Simulation summary

Crystal	Symmetry	Case	Functional	Remark	Result	experiment
PtNi2CuTi4	P4mm	-	HSE06	without LO-TO splitting	ω_max(Γ) 289 cm-1	-
211 MAX phase Nb₂AlC	-	+3.6% uniaxial strain along [11-20]	r²SCAN	-	DOS within ~0.2 eV of E_F 0.378 states/eV per atom; elastic strain energy 13.96 meV atom⁻¹; uniaxial stress (+ tensile, − compressive) 8.321 GPa	-
monoclinic La₄SeS₄	#12	-	r²SCAN	-	ρ 4.758 g/cm^3; mean distance to the closest neighbouring atom 2.895 Å; unit cell dimension a 14.07 Å; length of lattice vector b 4.211 Å; lattice parameter c 10.57 Å; lattice parameter β (conventional cell) 121.8 °	-
Ni3AgSn2Sb	Cm	-3% biaxial strain in the (100) plane	HSE06	-	DOS within ~0.2 eV of E_F 0.322 states/eV per atom; elastic strain energy 14.42 meV atom⁻¹; mean biaxial stress (tension positive) -3.839 GPa	-
PbZnSSe	P63mc	-	PBEsol	doubtful	hole conductivity effective mass (directional harmonic mean) 0.548 m_e	-
Ge2HCl5	P21/c	-	r²SCAN+D3(BJ)	-	formation energy per atom -0.88 eV atom⁻¹	-
tetragonal YRhP	#109	-	r²SCAN	-	DOS within ~0.2 eV of E_F 0.452 states/eV per atom	-
orthorhombic PtCu₅	#65	at 5 GPa	SevenNet-l3i5 (machine-learned potential)	-	arithmetic mean of the Voigt and Reuss shear moduli 53.86 GPa; Hill-averaged Young's modulus 148.7 GPa; isotropic Poisson ratio (VRH) 0.380; longitudinal sound velocity v_l (polycrystalline) 4.882 km s⁻¹; transverse elastic wave velocity in the polycrystal 2.147 km s⁻¹; θ_D from elastic constants 313.9 K	-
rhombohedral PdZnO₂	#166	+5.4% shear strain between [1-100] and [0001]	HSE06	-	theoretical band gap 0.00 eV	-
monoclinic SbI₂	#12	-	PET-OMAD-S+D3(BJ) (machine-learned potential)	-	cell volume per atom 35.0 Å³ per atom	-
tetragonal Ba₂FePbN₆	#123	-	HSE06	-	largest single-site spin moment (m_max) 2.806 μ_B	-
monoclinic Ba₄SiGe₃	#8	-0.8% uniaxial strain along [010]	HSE06	-	cell volume per atom 32.5 Å³ per atom	-
Zr3STe5	P3m1	-	LDA	-	DOS within ~0.2 eV of E_F 0.304 states/eV per atom	-
hexagonal Ti₆Ga₂P	#189	-	PBEsol	-	DOS within ~0.2 eV of E_F 0.835 states/eV per atom	-
MgLi2SnS4	I-42m	-	WC	-	cell volume per atom 22.2 Å³ per atom	-
D03-ordered triiron aluminide	-	-	HSE06	-	DOS within ~0.2 eV of E_F 0.602 states/eV per atom; spin polarization ratio near the Fermi energy -62.26 %	-
Sc2CF2	R-3m	-	r²SCAN+rVV10	doubtful	hole conductivity effective mass (directional harmonic mean) 1.060 m_e	-
cubic InTi₄NiSe₈	#216	-	PBEsol	-	wavenumber of the lowest-lying optical phonon at the Brillouin zone centre (negative if imaginary) 70.13 cm-1	-
MgAg2SnTe4	Aem2	-	PBEsol+D3(BJ)	doubtful: it includes the strain energy of another functional's geometry	energy relative to the I-4 ordering 2.575 meV atom⁻¹	-
tetragonal SRO	#140	-	vdW-DF-C09	-	theoretical band gap 0.00 eV	SrRuO3 (phase not stated): band gap = 0 eV (metallic, no gap)
Cs3MnCl5	I4/mcm	-	r²SCAN+rVV10	-	cell volume per atom 33.6 Å³ per atom	-
Ca2GeO4	I4/mmm	at 16 GPa	rigid-ion Morse (force field)	-	cell volume per atom 10.8 Å³ per atom	Ca2GeO4 (Pnma) at ambient pressure: volume = 14.46 Å³/atom (295 K, diffraction)
BaMn2As2	I4/mmm	-	LDA	-	DOS within ~0.2 eV of E_F 0.797 states/eV per atom; largest single-site spin moment (m_max) 2.491 μ_B	ordered moment = 3.9 μB (ThCr2Si2 type, for Mn)
monoclinic Co₂Al₃Ni₃	#6	-	PBEsol	-	DOS within ~0.2 eV of E_F 0.857 states/eV per atom; spin polarization ratio near the Fermi energy -30.55 %; largest single-site spin moment (m_max) 0.640 μ_B	-
rhombohedral Sr₂CaLaNi₈	#160	at 4 GPa	PBEsol	-	DOS within ~0.4 eV of E_F 0.711 states/eV per atom	-
L12 uranium trialuminide	-	+2.25% uniaxial strain along [001]	HSE06	not the ground state	net magnetic moment μ 0.71 μB per atom	-
C7H4BrNO	P21	-	r²SCAN+D3(BJ)	-	cell volume per atom 11.5 Å³ per atom	volume = 11.71 Å³/atom (100 K, diffraction)
B2 CoGa	#221	-	r²SCAN	-	unit cell dimension a 2.844 Å; ρ 9.286 g/cm^3; mean distance to the closest neighbouring atom 2.463 Å; shortest Ga nearest-neighbour distance 2.463 Å; longest Ga bond length in the first coordination shell 2.463 Å	a = 2.87 Å (CsCl (B2) type)
orthorhombic CoPt₂Cu₃	#47	+0.5% biaxial strain in the (001) plane	LDA	-	cell volume per atom 12.3 Å³ per atom	-
monoclinic Mg₂CrTaN₄	#10	-1.5% uniaxial strain along [100]	PBEsol	-	cell volume per atom 9.7 Å³ per atom	-
orthorhombic Ti₆RhCu	#65	-	r²SCAN	-	ρ 5.961 g/cm^3; mean distance to the closest neighbouring atom 2.706 Å	-
monoclinic Na₂GeN₂	#12	-	sX-LDA	-	cell volume per atom 15.4 Å³ per atom	-